Simulation summary

[DFT (r2SCAN)] HfZrV4 [Pmma], (2+2) SL: formation energy = 0.1 eV per atom
[DFT (r2SCAN)] In [P6_3/mmc]: mean atomic volume = 26 Å^3/atom; vs lab value: In (I4/mmm): volume = 26.02 Å³/atom (diffraction)
[DFT-PBEsol] Hg2PbGeO6 [R32], (2+2) SL: density = 10.38 g/cc, average nearest-neighbor distance = 2.043 Å, lattice parameter a = 5.546 Å, unit-cell edge length c = 28.00 Å, average distance between Pb and its 6 nearest neighbours = 2.170 Å, average distance between Ge and its 6 nearest neighbours = 1.955 Å
[BLYP] WSeTe, freestanding sheet, two monolayers stacked with a 180° twist, tellurium above tungsten (remark: doubtful): electron affinity (EA) = 4.4 eV
[SevenNet-l3i5 (machine-learned potential)] ZrTiCl2F2 [P-3m1], (2+2) SL: formation energy = -1.9 eV per atom
[DFT (r2SCAN)] Ag2TaNbO6 [R32], (2+2) SL: conduction-band effective mass = 0.48 m0
[PBE+D3(BJ)] InGaSeTe, sheet, two layers, parallel, Te over In (remark: doubtful): electron affinity (EA) = 4.6 eV
[DFT-PBE] ScLuO3 [P3m1]: formation energy = -3.5 eV per atom
[GFN1-xTB (tight binding)] SiGeC6 [P-4m2], (1+1) SL: calculated electronic band gap = 2.8 eV
[PBE+D3(BJ)] WSTe, freestanding sheet: lattice parameter a = 3.329 Å, average nearest-neighbor distance = 2.526 Å, thickness excluding van der Waals radii = 3.408 Å
[SevenNet-l3i5 (machine-learned potential)] half-Heusler LuPtBi [F-43m]: formation energy = -1.0 eV per atom
[MACE-MPA-0 (machine-learned potential)] In3GaAl2As6 [P-4m2]: bulk modulus = 61 GPa
[DFT-PBEsol] PbBr2, sheet: electron affinity (EA) = 4.3 eV
[DFT-PBE] YAl2SiGe [P3m1], (3+3) SL (remark: doubtful: it includes the strain energy of another functional's geometry): formation energy = -0.4 eV per atom
[DFT-PBEsol] ThZn2 [P6/mmm]: N(E) within ~0.4 eV of E_F = 0.883 states/eV per atom
[DFT-PBEsol] La3Pb [Pm-3m]: N(E) within ~0.4 eV of E_F = 1.214 states/eV per atom